Calculations on ZrVWC$_2$ (R3m) with r2SCAN yield an atomic volume of 12.2 A^3/atom. Calculations on aluminum (Fm-3m) (at 2.5 GPa) with PBE yield an atomic volume of 16.0 A^3/atom. Experimentally, Al (Fm-3m) at ambient pressure has a volume of 16.60 Å³/atom (diffraction). Calculations on CaPbS2 (P4/mmm) with rev-vdW-DF2 yield an atomic volume of 25.4 A^3/atom. Calculations on AlCu (P4/mmm) with PET-MAD-S 1.6 (machine-learned potential) (remark: doubtful: it relaxed to a cell whose proportions differ from the given one's by over 8%) yield an atomic volume of 12.9 A^3/atom. Experiment gives AlCu (C2/m) a volume of 14.03 Å³/atom (diffraction). With MACE-MPA-0 (machine-learned potential), we obtain for alpha-germanium telluride an atomic volume of 28.6 A^3/atom. In experiments on GeTe (Fm-3m), the volume is 27.16 Å³/atom (diffraction). Calculations on carbon (Fd-3m) with r2SCAN yield an atomic volume of 5.6 A^3/atom. Experimentally, C (Fd-3m) has a volume of 5.67 Å³/atom (283 K, diffraction). Calculations on AgPt (P-3m1) with PET-OMAD-S (machine-learned potential) yield an atomic volume of 15.7 A^3/atom. Calculations on 3C-silicon carbide (F-43m) (+1.5% biaxial strain in the (110) plane) with PBEsol yield an atomic volume of 10.6 A^3/atom. As measured, unstrained SiC (F-43m) has a volume of 10.35 Å³/atom (diffraction). Calculations on Au2S (Pn-3m) with PBE yield an atomic volume of 25.3 A^3/atom. In experiments on it, the volume is 21.09 Å³/atom (diffraction). Calculations on hcp Y (P63/mmc) (at 4 GPa) with SCAN yield an atomic volume of 30.5 A^3/atom. Experiment gives Y (P63/mmc) at ambient pressure a volume of 33.01 Å³/atom (diffraction). With PBEsol, we obtain for rhombohedral aluminum carbide (+0.5% biaxial strain in the (0001) plane) an atomic volume of 11.6 A^3/atom. As measured, unstrained Al4C3 (R-3m) has a volume of 11.42 Å³/atom (diffraction). Calculations on rock-salt barium oxide with rigid-ion Morse (force field) yield an atomic volume of 20.8 A^3/atom. Calculations on Sr$_2$PdO$_3$ (Immm) with PBEsol yield an atomic volume of 14.8 A^3/atom. In the lab, Sr2PdO3 (Immm) shows a volume of 15.05 Å³/atom (diffraction). With PBEsol, we obtain for Na$_2$HF (P4/mmm) an atomic volume of 12.9 A^3/atom. Calculations on TaLuS$_2$ (P-6m2) with PBEsol yield an atomic volume of 20.2 A^3/atom. With SevenNet-0 (machine-learned potential), we obtain for tetragonal YC2 (I4/mmm) (at 12 GPa) an atomic volume of 12.8 A^3/atom. In experiments on YC2 (I4/mmm) at ambient pressure, the volume is 13.95 Å³/atom (diffraction). With PBEsol, we obtain for lucabindiite (KAs$_4$O$_6$Cl) an atomic volume of 17.8 A^3/atom. Measurements on it find a volume of 17.68 Å³/atom (diffraction). With PBEsol, we obtain for Rh2P (Fm-3m) an atomic volume of 13.8 A^3/atom. Experimentally, it has a volume of 13.90 Å³/atom (diffraction). With LDA, we obtain for L12 LuPt$_3$ an atomic volume of 15.9 A^3/atom. Experimentally, it has a volume of 16.33 Å³/atom (diffraction). Calculations on Ta$_2$NbCN$_2$ (Amm2) with r2SCAN yield an atomic volume of 11.6 A^3/atom. With PBEsol, we obtain for HfTiN (Pmn2$_1$) an atomic volume of 13.6 A^3/atom. With PET-OMAD-S (machine-learned potential), we obtain for hexagonal vanadium diboride (+0.75% uniaxial strain along [11-20]) an atomic volume of 7.7 A^3/atom. Measurements on unstrained VB2 (P6/mmm) find a volume of 7.93 Å³/atom (295 K, diffraction). Calculations on Ni2Ga3 (P-3m1) (+2% biaxial strain in the (0001) plane) with r2SCAN yield an atomic volume of 14.0 A^3/atom. Measurements on unstrained Ni2Ga3 (P-3m1) find a volume of 13.89 Å³/atom (diffraction). With SevenNet-l3i5 (machine-learned potential), we obtain for ceria (CeO2) (Fm-3m) (at 2 GPa) an atomic volume of 13.4 A^3/atom. Experimentally, CeO2 (Fm-3m) at ambient pressure has a volume of 13.20 Å³/atom (diffraction). With PBEsol, we obtain for Nowotny–Juza lithium zinc phosphide (-1.5% uniaxial strain along [001]) an atomic volume of 15.2 A^3/atom. Experimentally, unstrained LiZnP (F-43m) has a volume of 16.08 Å³/atom (diffraction). Calculations on TiMoN (P3m1) with PET-OMat-S (machine-learned potential) yield an atomic volume of 12.3 A^3/atom. With PBEsol, we obtain for K$_2$CuP (Cmcm) an atomic volume of 25.4 A^3/atom. With PBE+D3, we obtain for CuAu-ordered GaAlN2 (P-4m2) an atomic volume of 11.0 A^3/atom. Calculations on ordered Cd$_{0.5}$Zn$_{0.5}$S (P3m1) with PBEsol yield an atomic volume of 21.8 A^3/atom. Calculations on AgNCO (R3m) with PET-MAD-S 1.6 (machine-learned potential) yield an atomic volume of 15.1 A^3/atom. With BLYP+D3(BJ), we obtain for hexagonal lithium peroxide (P6$_3$/mmc) (at 4.5 GPa) an atomic volume of 7.4 A^3/atom. In experiments on LiO (P63/mmc) at ambient pressure, the volume is 8.37 Å³/atom (diffraction). With PET-OMAD-S (machine-learned potential), we obtain for sodium titanium disulfide (R-3m) an atomic volume of 17.5 A^3/atom. When it is measured, the volume is 17.87 Å³/atom (diffraction).